Calculated properties

Hf2InCsO6 (P4/mmm, tetragonal), under an applied pressure of 6 GPa | PBE (remark: without LO-TO splitting) | highest zone-center phonon frequency: 872 cm⁻¹
W3Ta (Pm-3n, cubic) | MACE-MPA-0 (machine-learned potential) (remark: without LO-TO splitting) | highest zone-center phonon frequency: 165 cm⁻¹
Cd3MgZn2O6 (P31m), +1% uniaxial strain along [11-20] | PBEsol (remark: without LO-TO splitting) | highest zone-center phonon frequency: 539 cm⁻¹
LuScO3 (P3m1, trigonal) | PBEsol (remark: without LO-TO splitting) | highest zone-center phonon frequency: 550 cm⁻¹
Ag2Mg (Cmcm, orthorhombic), under an applied pressure of 4 GPa | MACE-MPA-0 (machine-learned potential) (remark: without LO-TO splitting) | highest zone-center phonon frequency: 249 cm⁻¹
L12 Pt3Fe | SevenNet-0 (machine-learned potential) (remark: not the ground state; without LO-TO splitting) | highest zone-center phonon frequency: 137 cm⁻¹
cubic Ag2O (Pn-3m), -1.5% biaxial strain in the (001) plane | PET-OMat-S (machine-learned potential) (remark: without LO-TO splitting) | highest zone-center phonon frequency: 529 cm⁻¹ [lab value: unstrained Ag2O (Pn-3m): highest zone-centre phonon 540 cm⁻¹ (powder, 300 K, far-infrared absorption)]
NbTiHf2O8 (Cm, monoclinic) | CHGNet 0.3.0 (machine-learned potential) (remark: without LO-TO splitting) | highest zone-center phonon frequency: 729 cm⁻¹
ordered In0.5Al0.5As0.5Sb0.5 (R3m, rhombohedral) | PBE (remark: without LO-TO splitting) | highest zone-center phonon frequency: 332 cm⁻¹
NbN (P63/mmc), on the lattice of HfN | r2SCAN (remark: without LO-TO splitting) | highest zone-center phonon frequency: 619 cm⁻¹
ordered SnCd0.5Hg0.5Te2 (Cm, monoclinic) | PET-OMat-S (machine-learned potential) (remark: without LO-TO splitting) | highest zone-center phonon frequency: 177 cm⁻¹
Ca2H3NO6 (P-62m) | PBEsol (remark: without LO-TO splitting) | highest zone-center phonon frequency: 3706 cm⁻¹
PtAl4 (Ccce) | PET-OMat-S (machine-learned potential) (remark: without LO-TO splitting) | highest zone-center phonon frequency: 339 cm⁻¹
HfSeTe, free-standing 2D crystal | PBEsol (remark: without LO-TO splitting) | highest zone-center phonon frequency: 212 cm⁻¹
Mg2PCl (R3m) | SevenNet-l3i5+D3(BJ) (machine-learned potential) (remark: without LO-TO splitting) | highest zone-center phonon frequency: 461 cm⁻¹
wurtzite indium arsenide, (11-20) biaxial strain, ε∥ = +2.4%, ε⊥ = 0 | GFN1-xTB (tight binding) (remark: without LO-TO splitting) | highest zone-center phonon frequency: 214 cm⁻¹ [lab value: InAs (P63mc): highest zone-centre phonon 217.2 cm⁻¹ (nanostructure, 78 K, Raman scattering)]
PbSn2Si (R3m, rhombohedral) | SevenNet-0 (machine-learned potential) (remark: doubtful: it relaxed to a cell whose proportions differ from the given one's by over 8%; without LO-TO splitting) | highest zone-center phonon frequency: 324 cm⁻¹
Ni2MgO3 (P-3m1, trigonal) | PBEsol (remark: without LO-TO splitting) | highest zone-center phonon frequency: 531 cm⁻¹
NbNaS2 (P6_3/mmc, hexagonal) | PBEsol (remark: without LO-TO splitting) | highest zone-center phonon frequency: 420 cm⁻¹
YGa5N6 (Cm, monoclinic) | GFN1-xTB (tight binding) (remark: without LO-TO splitting) | highest zone-center phonon frequency: 593 cm⁻¹
NiCoFe2 (I-4m2, tetragonal) | PET-OMat-S (machine-learned potential) (remark: without LO-TO splitting) | highest zone-center phonon frequency: 296 cm⁻¹
BiInAu4 (R3, rhombohedral), under uniaxial strain of +3% in the [0001] direction, other dimensions fixed | PET-MAD-S 1.6 (machine-learned potential) (remark: without LO-TO splitting) | highest zone-center phonon frequency: 153 cm⁻¹
magnesium chloride (MgCl2) (Pnnm, orthorhombic) | PBEsol (remark: without LO-TO splitting) | highest zone-center phonon frequency: 319 cm⁻¹
Al3Sc2YN6 (Cm, monoclinic) | PBEsol (remark: without LO-TO splitting) | highest zone-center phonon frequency: 690 cm⁻¹
bismuth sulfobromide (BiSBr), free-standing 2D crystal | r2SCAN (remark: without LO-TO splitting) | highest zone-center phonon frequency: 244 cm⁻¹
ordered AlSb0.75P0.25 (P-43m, cubic), under uniaxial strain of +2% in the [111] direction | PBEsol (remark: without LO-TO splitting) | highest zone-center phonon frequency: 359 cm⁻¹
Al2NiRu (P4/mmm, tetragonal), under uniaxial strain of +1.6% in the [001] direction, other dimensions fixed | PBE (remark: without LO-TO splitting) | highest zone-center phonon frequency: 354 cm⁻¹
Al2PAs (R3m), -1.2% biaxial strain in the (0001) plane | PBE (remark: without LO-TO splitting) | highest zone-center phonon frequency: 414 cm⁻¹
Na6NI3 (Fm-3m, cubic) | PET-MAD-S 1.6 (machine-learned potential) (remark: without LO-TO splitting) | highest zone-center phonon frequency: 438 cm⁻¹
Ag5In3O4 (C2/m, monoclinic) | MACE-MPA-0 (machine-learned potential) (remark: without LO-TO splitting) | highest zone-center phonon frequency: 443 cm⁻¹
Mg2ZnO3 (I4/mmm), +0.75% biaxial strain in the (001) plane | PBEsol (remark: without LO-TO splitting) | highest zone-center phonon frequency: 560 cm⁻¹
BiSbSTe2, free-standing 2D crystal | MACE-MPA-0+D3(BJ) (machine-learned potential) (remark: without LO-TO splitting) | highest zone-center phonon frequency: 262 cm⁻¹